{"compound": "Y2C2Se", "space_group": "C2/m", "method": "r²SCAN+rVV10, from the optical spectrum", "plasma frequency of the conduction electrons [eV]": 4.52}
{"compound": "Cs₂Bi₂Al₂O₇", "space_group": "P3̄m1", "method": "a calculation of effective masses (r²SCAN on HSE06's structure, without spin-orbit coupling)", "remark": "or more", "effective hole mass m_h* along the direction of largest mass [mₑ]": 50}
{"compound": "Ba₂PbSb₂", "space_group": "Immm", "method": "r²SCAN+rVV10", "solar-weighted absorptance of a planar surface [%]": 57, "−ε_1/ε_2 at 1550 nm": 0.00, "reflectance (1550 nm) [%]": 33, "visible light transmittance of a film 10 nm thick [%]": 38, "reflectance difference between polarizations at 1550 nm [points]": 29, "ratio of the second-largest to the largest principal plasma energy": 0.66}
{"compound": "HfFeSn", "space_group": "F-43m", "method": "r²SCAN", "mean atomic volume [Å³ per atom]": 20.1}
{"compound": "full-Heusler Co₂FeAl", "method": "r²SCAN", "density [g cm⁻³]": 7.36, "decomposition energy (negative if stable) [meV per atom]": -8, "atomisation energy per atom [eV per atom]": 4.82, "DOS(E_F) [per eV per atom]": 0.23}
{"compound": "BaTeO₃", "space_group": "R3m", "method": "HSE", "calculated band-gap energy [eV]": 2.23, "experimental value": "BaTeO3 (P21/m): optical gap 3.8 eV (from a Tauc plot for direct transitions, at an unstated temperature, by diffuse reflectance, on a powder)"}
{"compound": "layered perovskite K₂SrTa₂O₇", "method": "a calculation of effective masses (r²SCAN on HSE06's structure, without spin-orbit coupling)", "direction-averaged hole mass [mₑ]": 3.90, "conduction-band density of states effective mass [mₑ]": 1.14, "lightest principal electron mass [mₑ]": 0.31, "vertical energy gap from the conduction band edge to the next band up [eV]": 0.11, "m*_DOS,h [mₑ]": 6.98, "minimum eigenvalue of the hole effective-mass tensor [mₑ]": 2.68}
{"compound": "LiHgO", "space_group": "C2/m", "method": "rev-vdW-DF2", "density [g cm⁻³]": 6.78, "decomposition energy (negative if stable) [meV per atom]": 143}
{"compound": "SrAgSb", "space_group": "P6₃/mmc", "method": "r²SCAN+rVV10", "magnetic moment [μ_B/atom]": 0.00}
{"compound": "Na₄Hf₃Se₁₄", "space_group": "C2/c", "method": "HSE", "calculated band-gap energy [eV]": 2.17}
{"compound": "NaPt₂Se₃", "space_group": "P6₃mc", "method": "HSE", "calculated band-gap energy [eV]": 1.72}
{"compound": "GaPCl₈", "space_group": "P4̄m2", "method": "r²SCAN+D4", "formation energy from the elements [eV per atom]": -1.09}